First-principles data

According to DFT-HSE06, a La2NiSn4(010) slab [Amm2] (t_film = 11.3 Å) has a calculated band gap of 0.00 eV.
According to rev-vdW-DF2, Ge2SeTe [R3m] has a calculated band gap of 0.27 eV.
At the DFT-HSE06 level, an Y3GeC(100) slab [Cmcm] (t_film = 7.4 Å) shows a calculated band gap of 0.00 eV.
According to DFT-HSE06, a (0001)-oriented film of HfSi2 (~11 Å thick, outermost Hf replaced by Zr) has a calculated band gap of 0.00 eV.
At the WC level, Ru4Rh [P-3m1] shows a calculated band gap of 0.00 eV.
According to HSE03, an IrCoCuAl(110) slab [F-43m] (t_film = 6.2 Å) has a calculated band gap of 0.00 eV.
At the DFT-PBEsol level, a Pt3In8Ga(111) slab [Pm-3m] (t_film = 7.4 Å) shows a calculated band gap of 0.00 eV.
At the DFT-HSE06 level, an IrSbAs(001) slab [P2_1/c] (t_film = 5.9 Å) shows a calculated band gap of 0.00 eV. In experiments on bulk IrSbAs (phase not stated), the band gap is 0.4 eV (ceramic, approximate thermal gap, sintered sample, data up to 800 K, resistivity versus temperature).
At the vdW-DF3-opt2 level, a Ca2NbN3(001) slab [C2/c] (t_film = 10.5 Å) shows a calculated band gap of 1.58 eV.
According to DFT-HSE06, a Zr3Fe2Cu(110) slab [P4/mmm] (t_film = 4.4 Å) has a calculated band gap of 0.00 eV.
According to HSE12s, a (001)-oriented film of In2Se (~9 Å thick, outermost In replaced by Tl) has a calculated band gap of 0.00 eV.
According to MS2, ordered Y2Si1.5Ge1.5 [Cm] has a calculated band gap of 0.00 eV.
According to DFT-HSE06, a FeRh5Ga4(101) slab [P4/mmm] (t_film = 11.7 Å) has a calculated band gap of 0.00 eV.
According to DFT-HSE06, a (010) film of Mn2Ir (about 7 Å thick) (remark: not the ground state) has a calculated band gap of 0.00 eV.
According to WC, a ScSeS(100) slab [P2_1] (t_film = 3.7 Å) (remark: doubtful: the cell's symmetry or starting geometry may have kept it from a lower structure) has a calculated band gap of 0.00 eV.
At the vdW-DF-cx level, Hf6CrPb2 [P-62m] shows a calculated band gap of 0.00 eV.
According to evGW0@r2SCAN, a hexagonal BaBr2(10-10) slab (t_film = 7.3 Å) has a calculated band gap of 7.99 eV.
At the DFT-HSE06 level, a Na3LiWO5(110) slab [P-1] (t_film = 8.7 Å) shows a calculated band gap of 5.04 eV.
At the WC level, the (10-11) surface of MgHfO3 [R-3] (4.4 Å film) shows a calculated band gap of 4.23 eV.
According to SG4, a ZrTaC(110) slab [C2/m] (t_film = 12.1 Å) has a calculated band gap of 0.00 eV.
At the CAM-B3LYP level, ordered Cs0.5Rb0.25K0.25CdSb [C2/m] shows a calculated band gap of 3.49 eV.
At the DFT-HSE06 level, a Cu2V2O7(010) slab [Fdd2] (t_film = 10.2 Å) (remark: not the ground state) shows a calculated band gap of 2.65 eV. As measured, bulk Cu2V2O7 (Fdd2) has a band gap of 2.13 eV (powder, diffuse reflectance).
According to DFT-PBEsol, a (110)-oriented film of MnNi3Ga (≈8-Å-thick layer, indices in the ordered crystal's lattice basis) has a calculated band gap of 0.00 eV.
At the HISS+SOC level, the (001) surface of ZrTaN3 [Pnma] (12.0 Å film) shows a calculated band gap of 1.40 eV.